Computed values

Within optB86b-vdW, YbAgGe in P-62m is found to have a magnetic moment of 0.0 μB per atom. black orthorhombic CsPbI3 was studied in optB88-vdW, where its formation energy equals -1.1 eV per atom. Measurements on it find a formation enthalpy of -538.9 kJ/mol, or -1.117 eV/atom (solution calorimetry in DMSO). Mo2C in No. 60 was studied in r2SCAN+D3, where its lattice constant a equals 4.706 Å, its lattice constant b equals 6.031 Å and its lattice constant c equals 5.192 Å. When Mo2C (Pbcn) is measured, a = 4.737, b = 6.032, c = 5.202 Å (powder XRD, on the paper's own axes). LBO (LiB3O5) in No. 33 was studied in HSE, where its lattice constant a equals 8.428 Å, its lattice constant b equals 7.339 Å and its lattice constant c equals 5.196 Å. Experiment gives it a = 8.511, b = 7.411, c = 5.173 Å (298 K, diffraction, on the paper's own axes). Within SCAN, LiBO2 in P21/c is found to have a formation energy of -2.6 eV per atom. In experiments on LiBO2 (P21/c), the formation enthalpy is -1018 kJ/mol (monoclinic). Within HSE, Tl-2212 (Tl2Ba2CaCu2O8) is found to have a calculated band gap of 1.3 eV. Within BLYP, Zn2MoO4(SeO3) in No. 4 (remark: it relaxed far from the starting structure) is found to have a lattice constant a of 5.427 Å, a lattice constant b of 9.519 Å, a lattice constant c of 7.764 Å and a cell angle β of 87.75 degrees. RbPSe6 in No. 29 was studied in optB86b-vdW, where its lattice constant a equals 11.865 Å, its lattice constant b equals 6.792 Å and its lattice constant c equals 11.246 Å. Experimentally, it has a = 11.776, b = 6.858, c = 11.46 Å (293 K, diffraction, on the paper's own axes). Within MS2, SrGeO3 in Pm-3m is found to have a bulk modulus of 182 GPa. When it is measured, the bulk modulus is 203 GPa (powder, synchrotron X-ray diffraction at 22-55 GPa). Within r2SCANh, spinel CdCr2Se4 in No. 227 is found to have a calculated band gap of 1.4 eV. As measured, CdCr2Se4 (Fd-3m) has a band gap of 1.3 eV (spinel, 298 K, approximate). VOCl in Pmmn was studied in optB86b-vdW (remark: in its own antiferromagnetic order), where its magnetic moment equals 0.0 μB per atom. Within B3LYP, rock-salt RbF is found to have a formation energy of -2.9 eV per atom. Experiment gives RbF (Fm-3m) a formation enthalpy of -557.7 kJ/mol (298 K). γ-Ni2SiO4 was studied in MS2 (remark: in its own antiferromagnetic order), where its magnetic moment equals 0.0 μB per atom. LaB4 in No. 127 was studied in revPBE+D3, where its lattice constant a equals 7.230 Å and its lattice constant c equals 4.144 Å. Experimentally, LaB4 (P4/mbm) has a = 7.324, c = 4.181 Å. Within r2SCAN+D3, rock-salt SnTe is found to have an elastic constant C33 of 136 GPa, an elastic constant C44 of 18.4 GPa and an elastic constant C66 of 18.4 GPa. When it is measured, the C44 is 9.7 GPa (rock salt, 293 K). PbVO2(SeO3)F in Pbca was studied in r2SCANh, where its calculated band gap equals 3.9 eV. In experiments on PbVO2(SeO3)F (orthorhombic), the band gap is 2.69 eV. Within r2SCAN+D4, wolframite-type MgWO4 (remark: without LO-TO splitting) is found to have a highest zone-center phonon of 926 cm⁻¹. In the lab, it shows a highest zone-centre phonon of 916.8 cm⁻¹ (wolframite, 298 K, highest Raman-active mode, Ag; infrared modes not listed, Raman spectroscopy). Within GGA-PBE, half-Heusler ZrCoSb in No. 216 is found to have a formation energy of -0.8 eV per atom. BaMnF4 in No. 36 was studied in LAK, where its lattice constant a equals 4.262 Å, its lattice constant b equals 15.011 Å and its lattice constant c equals 6.014 Å. Measurements on BaMnF4 (Cmc21) find a = 4.22, b = 15.1, c = 6 Å (255 K, diffraction, on the paper's own axes). Within rev-vdW-DF2, PrRu4P12 in Im-3 is found to have a volume of 16 Å³ per atom. Within r2SCAN+U+rVV10, CdCl2-type CoCl2 (remark: in its own antiferromagnetic order) is found to have a magnetic moment of 0.0 μB per atom. Within r²SCAN, monoclinic CdSiO3 is found to have a volume of 13 Å³ per atom. In the lab, it shows a volume of 12.62 Å³/atom (293 K, diffraction). Within r2SCANh, Os2Si3 in No. 60 is found to have a calculated band gap of 1.4 eV. In the lab, it shows a band gap of 2.3 eV (direct, approximate). scheelite-type SrMoO4 in I41/a was studied in optB88-vdW (remark: without LO-TO splitting), where its highest zone-center phonon equals 869 cm⁻¹. When SrMoO4 (I41/a) is measured, the highest zone-centre phonon is 888 cm⁻¹ (spontaneous Raman). PbHfO3 in Pbam was studied in rev-vdW-DF2, where its volume equals 14 Å³ per atom. In the lab, it shows a volume of 14.12 Å³/atom (diffraction). Cu4O3 in No. 141 was studied in SCAN, where its volume equals 12 Å³ per atom. Experimentally, Cu4O3 (I41/amd) has a volume of 12.09 Å³/atom (diffraction). Within r²SCAN, alpha-As2Te3 in No. 12 is found to have a bulk modulus of 18 GPa. Experiment gives As2Te3 (C2/m) a bulk modulus of 24 GPa (powder, high-pressure X-ray diffraction). Within r2SCAN+D4, In2Te3 in No. 44 is found to have a static dielectric constant of 13. Experiment gives In2Te3 (F-43m) a static permittivity of 16 (298 K). Within G0W0 from r2SCAN, Tl2Te3 in No. 9 (cell and ions relaxed in r2SCAN+rVV10) is found to have a calculated least direct gap of 1.17 eV. Measurements on Tl2Te3 (C2/c) find a band gap of 0.7 eV. L21 Ru2VGe was studied in r2SCAN0, where its calculated band gap equals 0.6 eV. Sc5Si3 in P63/mcm was studied in MS2, where its lattice constant a equals 7.875 Å and its lattice constant c equals 5.810 Å. Experimentally, it has a = 7.861, c = 5.812 Å (cell quoted from ICSD entry 23932). Within MS2, B2 MgAg is found to have an elastic constant C33 of 91.3 GPa, an elastic constant C44 of 56.3 GPa and an elastic constant C66 of 56.3 GPa. In experiments on it, the C44 is 47.55 GPa (single crystal, 300 K, ultrasonic pulse-echo).